DFT results

Task: estimate the DFT (PBEsol) result for Au2PdIn (I4/mmm).
Answer: elastic constant C13 129.6 GPa, elastic constant C33 166.0 GPa, elastic constant C44 25.43 GPa and Poisson's ratio (Hill average) 0.417

Q: What does MACE-MPA-0 (machine-learned potential) give for Al4 As4 In1 Sb1 (I-4m2, tetragonal) (+2.4% equibiaxial strain in (001))?
A: The energy relative to the unstrained cell is 6.377 meV/atom and the mean in-plane stress, positive in tension is 1.612 GPa.

Task: estimate the r2SCAN meta-GGA result for Ag3 Ba2 In3 Sr1 Y3 (Imm2, orthorhombic).
Answer: density of states within about 0.4 eV of the Fermi level 0.650 states/eV per atom

Task: estimate the DFT (PBEsol) result for Ca3 Hg1 O1 (Pm-3m, cubic) (fixed Ca3ZnO cell) (remark: doubtful).
Answer: shear modulus (Hill average) 35.58 GPa, Young's modulus (Hill average) 88.57 GPa, elastic constant C11 91.57 GPa, elastic constant C12 40.88 GPa, Poisson's ratio (Hill average) 0.244 and longitudinal speed of sound in a polycrystal 4.511 km/s

Q: What does AM05 give for Au4 Ga3 Pb3 (P3m1, trigonal)?
A: The density of states within about 0.2 eV of the Fermi level is 0.337 states/eV per atom.

Task: estimate the SevenNet-l3i5 (machine-learned potential) result for Al3 Ge1 Sc2 Si1 (P1, triclinic).
Answer: volume 17.6 Å³ per atom

Task: estimate the DFT (PBEsol) result for Pb4GeS2Se3 (R-3m).
Answer: volume 25.9 Å³ per atom

Task: estimate the DFT (PBEsol) result for Cu2HgSnSe4 (Fmm2).
Answer: volume 24.2 Å³ per atom
As measured, Cu2HgSnSe4 (I-42m) has a volume of 24.25 Å³/atom (diffraction).

Task: estimate the DFT-LDA result for C17H10N5O8Se4 (P-1).
Answer: hole mass (harmonic mean over directions) 2.354 m_e

Q: What does PBE0@PBE give for Sr3WO6 (Fm-3m) (at 3 GPa)?
A: The calculated smallest direct gap is 5.364 eV.

Q: What does DFT-LDA give for Cd2PtSn (Cmc21) (on the lattice of Mg2PtSn)?
A: The calculated band gap is 0.00 eV.

Q: What does HSE06 hybrid DFT give for CoCuAl4 (C2/m) (remark: doubtful: it includes the strain energy of another functional's geometry)?
A: The formation energy is -0.14 eV per atom.

Q: What does HSE12s give for Hf1 Mg1 Pt1 Zn1 (P-42m, tetragonal)?
A: The density of states within about 0.4 eV of the Fermi level is 0.315 states/eV per atom.

Task: estimate the DFT-LDA result for Ga2 In1 Pt2 Sc1 (P-3m1, trigonal) (at 5 GPa).
Answer: density of states within about 0.2 eV of the Fermi level 0.440 states/eV per atom

Q: What does PET-OMat-S (machine-learned potential) give for Pb6 S1 Te5 (C2/m, monoclinic) (+1% equibiaxial strain in (010))?
A: The volume is 34.3 Å³ per atom.

Q: What does PBEsol+SOC give for Mn1 Pt3 Se8 (C2/m, monoclinic)?
A: The density of states within about 0.4 eV of the Fermi level is 0.360 states/eV per atom, the largest spin moment on one atom is 3.056 μB and the largest orbital moment on one atom, in size is 0.041 μB.

Q: What does PET-OMat-S (machine-learned potential) give for Ag2 Co1 Cu2 (I4/mmm, tetragonal) (+2% equibiaxial strain in (001))?
A: The energy relative to the unstrained cell is 2.176 meV/atom and the mean in-plane stress, positive in tension is 1.170 GPa.

Q: What does rVV10 give for mercury(II) molybdate (HgMoO4) (C2/c, monoclinic) (fixed MnMoO4 cell)?
A: The mean distance to the nearest neighbour is 1.861 Å and the mean distance from the Hg site to its 4 nearest neighbours is 2.291 Å.

Task: estimate the PET-OMat-S (machine-learned potential) result for Cr10 W1 (C2/m, monoclinic).
Answer: formation energy 0.03 eV per atom

Q: What does DFT-LDA give for Ti (Fm-3m)?
A: The elastic constant C44 is 55.35 GPa, the Poisson's ratio (Hill average) is 0.369, the longitudinal speed of sound in a polycrystal is 5.863 km/s, the transverse speed of sound in a polycrystal is 2.673 km/s and the elastic Debye temperature is 355.9 K.
In the lab, Ti (P63/mmc) shows a Poisson's ratio of 0.34 (>99% purity), a longitudinal speed of sound of 6.1 km/s (isotropic) and a transverse speed of sound of 3182 m/s (293 K). In the lab, Ti (phase not stated) shows a Debye temperature of 420 K (low temperature limit).

Q: What does PET-OMat-S (machine-learned potential) give for PtCo3Al4 (P4/mmm)?
A: The formation energy is -0.68 eV per atom.

Task: estimate the rev-vdW-DF2 result for Si2BiO3 (Cmcm).
Answer: density of states within about 0.4 eV of the Fermi level 0.261 states/eV per atom

Task: estimate the MACE-MPA-0 (machine-learned potential) result for Cl2 I2 K2 Mg1 (I4/mmm, tetragonal) (at 1.5 GPa).
Answer: shear modulus (Hill average) 11.37 GPa, Young's modulus (Hill average) 29.76 GPa, elastic constant C11 47.57 GPa, elastic constant C12 19.58 GPa, elastic constant C13 15.37 GPa and elastic constant C33 39.61 GPa

Task: estimate the DFT (PBEsol) result for L12 TiPt3 (Pm-3m).
Answer: mean Fermi velocity 2.447 10⁵ m/s